{"compound": "orthorhombic F6 K1 V1 Zn1", "space_group": "Imma", "method": "PBE+U", "lattice constant a [Å]": 7.266, "lattice constant b [Å]": 7.587, "lattice constant c [Å]": 10.61}
{"compound": "tetragonal Co1 Mn3 Ni8", "space_group": "P4/mmm", "system": "+1.12% shear strain between [001] and [100]", "method": "DFT (LDA)", "net moment [μB/atom]": 0.94}
{"compound": "tetragonal Al6 Nb1 W1", "space_group": "P4/mmm", "system": "at 16 GPa", "method": "rev-vdW-DF2", "volume [Å³/atom]": 14.1}
{"compound": "alpha-MnTe", "space_group": "P6₃/mmc", "method": "DFT (LDA)", "remark": "doubtful", "density of states within about 0.2 eV of the Fermi level [states/eV per atom]": 0.208}
{"compound": "monoclinic Hf1 O4 Zr1", "space_group": "Pc", "method": "DFT-PBEsol", "mean electron mass [m_e]": 1.41}
{"compound": "tetragonal Al1 Nb1 O4", "space_group": "I4₁/a", "method": "DFT-PBE", "bulk modulus [GPa]": 204}
{"compound": "tetragonal In2 P1 Sb1", "space_group": "P4̄m2", "method": "PBE+D4", "remark": "without LO-TO splitting", "top optical phonon [cm-1]": 278}
{"compound": "cubic BaSnO₃", "space_group": "Pm3̄m", "expt.": "BaSnO3 (Pm-3m): electron mass = 0.4 m_e (film, 298 K, La-doped, epitaxial on (001) SrTiO3, from thermopower vs carrier density)", "method": "revPBE", "mean electron mass [m_e]": 0.13}
{"compound": "hexagonal NiTe", "method": "DFT-PBEsol", "lowest optical phonon at the zone centre (negative if imaginary) [cm⁻¹]": 100.8}
{"compound": "WC-type MoN", "system": "-1% biaxial strain in the (10-10) plane", "method": "DFT-PBE", "density of states within about 0.2 eV of the Fermi level [states/eV per atom]": 0.546, "mean Fermi velocity [10⁵ m/s]": 6.227, "energy relative to the unstrained cell [meV/atom]": 5.000, "mean in-plane stress, positive in tension [GPa]": -7.754}
{"compound": "orthorhombic Pb3 S4 Sn1", "space_group": "Cmmm", "method": "DFT-r2SCAN", "volume [Å³/atom]": 25.9}
{"compound": "monoclinic O4 Si1 Sn1", "space_group": "P2", "method": "rigid-ion Morse (force field)", "lowest optical phonon at the zone centre (negative if imaginary) [cm⁻¹]": 48.07}
{"compound": "trigonal O2 Ti1", "space_group": "P3₁21", "system": "-0.8% uniaxial strain along [1-100]", "expt.": "unstrained O2 Ti1 (P42/mnm): volume = 10.41 Å³/atom (diffraction)", "method": "DFT-PBEsol", "volume [Å³/atom]": 19.7}
{"compound": "tetragonal Hf1 O2", "space_group": "P4₂/nmc", "system": "-3.6% biaxial strain in the (001) plane", "method": "DFT-PBEsol", "energy relative to the unstrained cell [meV/atom]": 58.30, "mean in-plane stress, positive in tension [GPa]": -24.77}
{"compound": "tetragonal Ga1 La1 O4 Sr1", "space_group": "I4mm", "method": "MACE-MPA-0 (machine-learned potential)", "volume [Å³/atom]": 13.6}
{"compound": "Y2Sc2InN5", "space_group": "R3m", "system": "-4.5% biaxial strain in the (11-20) plane, other dimensions held", "method": "PET-OMat-S (machine-learned potential)", "energy relative to the unstrained cell [meV/atom]": 76.70, "mean in-plane stress, positive in tension [GPa]": -23.14}
{"compound": "Ba2FeNbO6", "space_group": "P4/mmm", "method": "WC", "remark": "not the ground state; doubtful: it includes the strain energy of another functional's geometry", "energy of formation [eV/atom]": -2.58}
{"compound": "rhombohedral Cd2 Ge1 O6 Sn1", "space_group": "R3", "method": "SevenNet-0 (machine-learned potential)", "shear modulus (Hill average) [GPa]": 40.41, "Young's modulus (Hill average) [GPa]": 110.3, "elastic constant C11 [GPa]": 245.7, "elastic constant C12 [GPa]": 130.5, "elastic constant C13 [GPa]": 84.39, "elastic constant C33 [GPa]": 170.4}
{"compound": "tetragonal As2 Ba1 Cu1 Ir1", "space_group": "I4̄m2", "method": "DFT (LDA)", "energy of formation [eV/atom]": -0.50}
{"compound": "TaNbS5", "space_group": "Amm2", "method": "PET-OMat-S (machine-learned potential)", "lowest optical phonon at the zone centre (negative if imaginary) [cm⁻¹]": -157.3}
{"compound": "trigonal Co1 Pd1 Pt1", "space_group": "P3m1", "method": "DFT (LDA)", "net moment [μB/atom]": 0.86}
{"compound": "BaPbZr2O6", "space_group": "P4/mmm", "system": "+0.8% uniaxial strain along [001]", "method": "DFT-PBEsol", "remark": "doubtful", "hole mass (harmonic mean over directions) [m_e]": 1.521}
{"compound": "orthorhombic Si4 Ta1 Ti1 Zr2", "space_group": "Pmm2", "method": "PET-OMat-S (machine-learned potential)", "energy of formation [eV/atom]": -0.48}
{"compound": "orthorhombic Al1 O3 Y1", "space_group": "Imma", "system": "-2% biaxial strain in the (001) plane", "expt.": "unstrained Al1 O3 Y1 (P63/mmc): volume = 12.34 Å³/atom (diffraction)", "method": "DFT-PBEsol", "volume [Å³/atom]": 9.8}
{"compound": "Pd4Sn2Si3", "space_group": "Amm2", "method": "DFT-PBE", "volume [Å³/atom]": 20.2}
{"compound": "hexagonal O2 Si1", "space_group": "P6₂22", "system": "+1.5% uniaxial strain along [1-100]", "expt.": "unstrained O2 Si1 (P6222): volume = 13.23 Å³/atom (diffraction)", "method": "CHGNet 0.3.0 (machine-learned potential)", "volume [Å³/atom]": 14.1}
{"compound": "tetragonal Au1 O2 Sb1", "space_group": "P4mm", "method": "DFT-PBE", "remark": "doubtful: the cell is unstable against strain in DFT", "elastic constant C11 [GPa]": -4.83, "elastic constant C12 [GPa]": 187.5, "elastic constant C13 [GPa]": 41.00, "elastic constant C33 [GPa]": 57.73, "elastic constant C44 [GPa]": -43.23}
{"compound": "tetragonal Fe1 Mn1 Ti1 V1", "space_group": "P4mm", "system": "at 5 GPa", "method": "DFT-PBEsol", "change in volume [%]": -2.035}
{"compound": "CuAu-type InGaAs₂", "system": "+3% uniaxial strain along [110]", "method": "DFT-PBE", "lowest optical phonon at the zone centre (negative if imaginary) [cm⁻¹]": 59.31}
{"compound": "Ag", "space_group": "Fm-3m", "expt.": "shear modulus = 30.3 GPa (fcc), Young's modulus = 75.8 GPa (fcc, average), C11 = 124 GPa (A1, single crystal, 298 K, adiabatic), C12 = 93 GPa (single crystal, 300 K), C44 = 46.1 GPa (fcc, 298 K)", "method": "PET-MAD-S 1.6 (machine-learned potential)", "shear modulus (Hill average) [GPa]": 30.06, "Young's modulus (Hill average) [GPa]": 80.57, "elastic constant C11 [GPa]": 107.1, "elastic constant C12 [GPa]": 72.35, "elastic constant C44 [GPa]": 43.40}
{"compound": "orthorhombic Mo1 V3 W4 Zr2", "space_group": "Cmm2", "system": "+1% uniaxial strain along [010]", "method": "DFT-r2SCAN", "density of states within about 0.2 eV of the Fermi level [states/eV per atom]": 0.921, "energy relative to the unstrained cell [meV/atom]": 0.977, "uniaxial stress, positive in tension [GPa]": 2.081}
{"compound": "rhombohedral B3 Ga2 N4 Sb1", "space_group": "R3m", "method": "PBE+D3", "remark": "doubtful: it includes the strain energy of another functional's geometry", "energy of formation [eV/atom]": -0.41}